DFT results

Measurements on unstrained CaSO4 (Cmcm) find a volume of 12.76 Å³/atom (diffraction).
Q: What does PET-MAD-S 1.6 (machine-learned potential) give for insoluble anhydrite (calcium sulfate) (under biaxial strain of -1.5% in the (010) plane)?
A: The volume per atom is 12.4 A^3/atom.

Q: What does LDA give for t-tellurium (+1.6% strain applied along the [11-20] axis)?
A: The lowest Γ-point phonon frequency excluding acoustic modes (imaginary reported as negative) is 80.46 1/cm.

When LiCl0.8Br0.2 (alloy, Fm-3m) is measured, the highest zone-centre phonon is 189 cm⁻¹ (film, 295 K, far-infrared transmission minimum).
Task: estimate the r2SCAN+rVV10 result for ordered LiCl0.8Br0.2 (I4/mmm) (under 12 GPa) (remark: without LO-TO splitting).
Answer: top zone-centre optical mode 465 1/cm

Task: estimate the r2SCAN result for ordered W0.5Mo0.5O3 (C2/m).
Answer: ΔHf -2.15 eV per atom

In the lab, unstrained C (pyrolytic carbon) shows a density of 2.21 g/cm³.
Task: estimate the rev-vdW-DF2 result for C (R-3m) (+1.2% biaxial strain in the (0001) plane).
Answer: unit cell dimension a 2.495 Å, c-axis length 20.61 Å, theoretical density 2.154 g/cm^3, mean NN distance 1.440 Å, minimum first-shell coordination distance d_min of C 1.440 Å and largest C–ligand distance in the first coordination shell 1.440 Å

Task: estimate the r2SCAN+rVV10 result for Ti3NbSi2Ge2 (Pmmm) (under 16 GPa).
Answer: DOS within ~0.2 eV of EF 0.512 states/eV per atom

Task: estimate the MACE-MPA-0 (machine-learned potential) result for ordered In1.5Ga0.5NAs (P-4m2) (under biaxial strain of -1% in the (100) plane).
Answer: strain-induced change in total energy 1.208 meV atom⁻¹ and avg. in-plane stress (+ = tension) -0.948 GPa

In experiments on GaN (P63mc) at ambient pressure, the volume is 11.52 Å³/atom (diffraction).
Task: estimate the Tersoff (force field) result for zinc-blende gallium nitride (F-43m) (under 6 GPa).
Answer: volume per atom 11.1 A^3/atom

Task: estimate the PBE+D3(BJ) result for a two-dimensional structure of ordered AlTe0.25Se0.5S0.25 (+6% in-plane biaxial strain).
Answer: strain-induced change in total energy 55.69 meV atom⁻¹ and mean normal membrane stress (tension positive) 4.250 N/m

As measured, unstrained LaAlO3 (Pm-3m) has a volume of 11.11 Å³/atom (diffraction).
Q: What does PET-MAD-S 1.6 (machine-learned potential) give for LAO (I4/mcm) (-3% strain applied along the [001] axis)?
A: The volume per atom is 10.6 A^3/atom.

Q: What does PBEsol give for Sr2ZrSnO6 (I4/m) (under biaxial strain of +2% in the (110) plane)?
A: The strain-induced change in total energy is 11.35 meV atom⁻¹ and the avg. in-plane stress (+ = tension) is 6.588 GPa.

Q: What does r2SCAN give for MnCoNi2 (F-43m)?
A: The theoretical Eg is 0.00 eV.

Measurements on CdZnSe2 (alloy, F-43m) at ambient pressure find a band gap of 2.1 eV (experimental value quoted from Adachi's 2009 compilation).
Task: estimate the PBE0@PBE result for CdZnSe2 (P3m1) (at 6 GPa).
Answer: theoretical Eg 2.58 eV

Task: estimate the PET-OMat-S (machine-learned potential) result for In2AlPAs2 (Imm2) (+4.5% shear strain between [010] and [001]).
Answer: strain-induced change in total energy 6.910 meV atom⁻¹ and shear stress σs 1.873 GPa

Q: What does PET-OMat-S (machine-learned potential) give for VW2N3 (R32) (+2.4% biaxial strain in the (0001) plane)?
A: The volume per atom is 10.2 A^3/atom.

Task: estimate the PBE result for B2 TiZn (relaxed from the CsCl structure type).
Answer: isotropic shear modulus μ (Hill approximation) 47.91 GPa, aggregate Young's modulus Y (VRH) 126.0 GPa, elastic constant C11 133.3 GPa, elastic constant C12 103.1 GPa, elastic constant C44 98.52 GPa and Poisson's ratio from the Hill-averaged bulk and shear moduli 0.315